First-principles data

* iridium oxide (IrO2) (space group P4_2/mnm, #136), H replacing O, 1 of 16 replaced: GGA-PBEsol near-Fermi-level density of states (DOS, window half-width ≈ 0.4 eV) 0.475 states/eV per atom
* CuSnO2 (space group P4mm), sheet, 1 layer: PBE+D3(BJ) cleaving energy 0.35 J/m^2
* ordered Na0.5Li0.5Ta0.5Nb0.5O3 (space group R3, #146): SevenNet-0 (machine-learned potential) Voigt–Reuss–Hill shear modulus 49.98 GPa, isotropic Young's modulus in the Voigt–Reuss–Hill (VRH) scheme 128.0 GPa, elastic stiffness constant C11 167.9 GPa, elastic stiffness constant C12 50.62 GPa, elastic stiffness constant C13 62.40 GPa, elastic stiffness constant C33 191.8 GPa
* FeSb2, (010) film, about 13 Å thick, with P for the outermost Sb: GGA-PBEsol magnetic moment 0.19 Bohr magnetons per atom
* Ni2PdCo2 (space group I4mm, #107), (110) slab, d_slab = 7.1 Å: vdW-DF-cx (remark: doubtful: it includes the strain energy of another functional's geometry) surface energy γ 2.62 J/m^2
* ordered In0.25Ga0.75P0.5As0.5 (space group Cm, #8), (010) slab, d_slab = 10.0 Å: PBE+D3(BJ) (remark: doubtful: it includes the strain energy of another functional's geometry) surface energy γ 0.86 J/m^2
* InGa2As2Bi (space group P3m1, #156), (11-20) slab, d_slab = 6.4 Å: PET-OMAD-S (machine-learned potential) surface energy γ 0.38 J/m^2
* ordered CoCuIn1.5Al1.5 (space group Pm, #6): PET-OMat-S (machine-learned potential) formation enthalpy -0.14 eV per atom
* Mo4Nb3 (space group C2/m, #12): r²SCAN (remark: doubtful: it includes the strain energy of another functional's geometry) formation enthalpy -0.11 eV per atom
* beta-CdH2O2, neutral O vacancy, simulation box of 30 atoms: DFT-LDA computed width of the largest electronic gap close to EF 2.280 eV, computed E_gap (HOMO-LUMO) 2.280 eV [lab value: CdH2O2 (P-3m1): band gap 4.45 eV (nanostructure, 40 nm, optical absorption)]
* Ta2WMo2 (space group Fmmm): GGA-PBEsol near-Fermi-level density of states (DOS, window half-width ≈ 0.2 eV) 0.542 states/eV per atom
* AlPd4RuI2 (space group I4/mmm, #139), 2D sheet, layer count 2: PBE+D3(BJ) computed E_gap 0.00 eV
* ordered In0.25Ga0.25Al0.5N (space group I-4, #82), (100) slab, d_slab = 9.1 Å: GGA-PBE conduction band minimum below the vacuum level 4.26 eV
* ordered In0.25Ga0.75S (space group P3m1, #156): PBE+D3(BJ) unit cell dimension a 3.668 Å, unit-cell edge length c 15.60 Å
* CuS (space group Cmcm), (001) surface, 13.2 Å film: GGA-PBE near-Fermi-level density of states (DOS, window half-width ≈ 0.2 eV) 0.201 states/eV per atom
* CdMg2K3F9 (space group P-3m1, #164): PET-MAD-S 1.6 (machine-learned potential) speed of sound (shear waves, polycrystal) 3.238 km/s, Debye characteristic temperature from elastic data 447.6 K
* TaNbS8 (space group P422): MS2 (remark: doubtful) near-Fermi-level density of states (DOS, window half-width ≈ 0.4 eV) 0.223 states/eV per atom
* zinc germanium nitride (ZnGeN2) (space group P2_1/c, #14): GGA-PBE mean nearest-neighbour (NN) distance of germanium for a coordination number of 4 1.894 Å
* Re (space group Cmcm): PET-OMat-S (machine-learned potential) cell volume per atom 15.0 A^3/atom [lab value: Re (P63/mmc): volume 14.71 Å³/atom (diffraction)]
* Fe2KAs2 (space group I4/mmm, #139), neutral As-on-Fe antisite, 25-atom supercell, referenced to the pure elements: GGA-PBEsol E_form 1.29 eV
* ordered W0.5Mo0.5N (space group P6_3/mmc, #194), (11-20) slab, d_slab = 7.2 Å: PW91 (remark: doubtful: it includes the strain energy of another functional's geometry) surface energy γ 2.52 J/m^2
* V2Sn3O8 (space group C2, #5): LDA+U conduction-band effective mass 1.64 m_e
* ordered Hf0.5Zr0.5SSe (space group C2/m, #12): optB86b-vdW computed E_gap 0.23 eV
* D022 niobium trialuminide (space group I4/mmm, #139), (100) slab, d_slab = 7.7 Å: rVV10+SOC near-Fermi-level density of states (DOS, window half-width ≈ 0.2 eV) 0.596 states/eV per atom
* Al2InAsSb2 (space group P3m1, #156), (11-20) slab, d_slab = 4.4 Å: HSE ionization potential 5.61 eV
* ordered Hf0.5Ti0.5N (space group Pmmn, #59), (010) slab, d_slab = 8.8 Å: MACE-MPA-0 (machine-learned potential) surface energy γ 1.30 J/m^2
* NbTiSi4 (space group Pmma, #51): PET-MAD-S 1.6 (machine-learned potential) B0 142 GPa
* potassium chloride (KCl), O replacing Cl, 1 of 16 replaced: GGA-PBEsol total magnetic moment per cell 1 Bohr magnetons, largest atomic spin magnetic moment 0.945 Bohr magnetons
* SnSSe (space group P-3m1, #164): B3LYP computed width of the largest electronic gap close to EF 1.830 eV, computed E_gap (HOMO-LUMO) 1.830 eV [lab value: SnSSe (alloy, P-3m1): band gap 1.59 eV (nanostructure, diffuse reflectance)]
* TiRuO4 (space group P-421m), N substituting for O (next to 1 Ru and 2 Ti), 6.25% N: r²SCAN near-Fermi-level density of states (DOS, window half-width ≈ 0.4 eV) 0.483 states/eV per atom
* AlIn2AsSb2 (space group P3m1, #156), Mg replacing In (next to 1 As and 3 Sb), at a (0001) biaxial strain of +2% (ordered structure's axes), site fraction 1/8: r²SCAN computed E_gap (HOMO-LUMO) 0.000 eV
* GeHf5N8 (space group Pm, #6), neutral Hf vacancy (site 3 of 5), simulation box of 28 atoms: HSE06@PBE computed E_gap (HOMO-LUMO) 1.057 eV